Benchmark for Na2Al2Si3O10 (C2)

Volume. Calculations give 15.11 Å³/atom with DFT-r2SCAN. Measurements give 12.96 Å³/atom (diffraction).